formula & space group & method & remark & result & lab value \\
\hline
HfCoNiSi$_2$ & C2/m, #12 & MACE-MPA-0 (machine-learned potential) & without LO-TO splitting & top optical phonon 478 cm-1 & - \\
2H-gallium(III) phosphide & - & DFT-PBE & - & volume 20.9 Å³/atom & GaP (F-43m): volume 20.24 Å³/atom (diffraction) \\